First-principles data

| compound | symmetry | case | functional | remark | result | expt. |
|---|---|---|---|---|---|---|
| Sn$_{3}$S$_{2}$Te$_{4}$ | - | atomically thin sheet | PBE+D3 | doubtful | work function 5.15 eV | - |
| tetragonal Ru$_{2}$ZnGe | P4/mmm, no. 123 | - | r2SCAN meta-GGA | - | energy of formation -0.12 eV per atom | - |
| trigonal TaW$_{3}$S$_{6}$Te$_{2}$ | P3m1, no. 156 | Cl$_{\mathrm{Te}}$ defect (next to 3 Ta), substitution level 1/6 | PBE+D3(BJ) | - | lattice constant a 3.237 Å; lattice constant c 25.18 Å; mean distance from the doped site to its 3 nearest neighbours 2.471 Å; change in volume per atom -0.114 % | - |
| wolframite-type nickel tungstate | - | - | rSCAN | - | largest spin moment on one atom 1.663 μB | ordered moment 2.25 μB (for Ni, by neutron diffraction, on a single crystal) |
| (100)-oriented polar orthorhombic zirconia surface | - | film thickness 10.5 Å | DFT (PBEsol) | - | surface energy 1.41 J/m² | ZrO2 (monoclinic, P21/c): mean surface energy 3.4 J/m² (surface enthalpy, anhydrous surface, averaged over facets, calorimetry on nanoparticles) |
| Ba2IrO4 | I4/mmm | neutral O interstitial, 35-atom cell | DFT (PBE) | - | density of states within about 0.4 eV of the Fermi level 0.595 states/eV per atom | - |
| hexagonal La$_{5}$Pb$_{3}$Cl | P6$_{3}$/mcm, no. 193 | Si$_{\mathrm{Pb}}$ defect, substitution level 1/12 | r2SCAN meta-GGA | - | substitution energy 0.46 eV | - |
| Al2PAs | Pmn21 | neutral Al vacancy (next to 3 As and 1 P), 32-atom cell | DFT (PBE) | doubtful: the moment doesn't fit the electron count, so bands are partly filled on this k-mesh | net spin moment of the cell 1.847 μB; largest spin moment on one atom 0.355 μB | - |
| HfZrN2 | P4/mmm | Pb substituting for Zr, under +1% of biaxial strain in the (001) plane, 25% Pb | DFT (PBEsol) | - | density of states within about 0.4 eV of the Fermi level 0.294 states/eV per atom | - |
| rhombohedral NaAgBi$_{2}$O$_{6}$ | R3, no. 146 | - | SevenNet-l3i5 (machine-learned potential) | - | volume 15.2 Å³ per atom | - |
| rock-salt magnesium telluride | - | - | PBEsol+D3(BJ) | doubtful: it includes the strain energy of another functional's geometry | energy of formation -0.82 eV per atom | MgTe (wurtzite, P63mc): formation enthalpy -209.2 kJ/mol (298 K) |
| (10$\bar{1}$0)-oriented hexagonal ZrSiC$_{2}$ surface | P6$_{3}$mc, no. 186 | film thickness 8.5 Å | DFT (PBEsol) | - | mean distance to the nearest neighbour 1.922 Å; distance between the film's outermost nuclei 8.299 Å; shortest distance between two atoms 1.803 Å | - |
| Hf2SnS3Se3 | Cm | sheet, 2 layers | DFT (PBE) | - | hole mass (harmonic mean over directions) 0.226 m_e | - |
| cubic Cd$_{3}$HgTe$_{4}$ | P$\bar{4}$3m, no. 215 | - | DFT-LDA | - | elastic Debye temperature 160.7 K | - |
| monoclinic SnGe$_{2}$SiO$_{8}$ | Pm, no. 6 | - | r2SCAN meta-GGA | doubtful: the cell and its end members may not have kept one structure | energy of mixing from Ge3SiO8 and Sn3SiO8 in the P2/m structure 31.32 meV/atom | - |
| (110)-oriented orthorhombic MnCoPtNi surface | Pmm2, no. 25 | film thickness 8.5 Å | DFT (PBEsol) | - | surface energy 2.07 J/m² | - |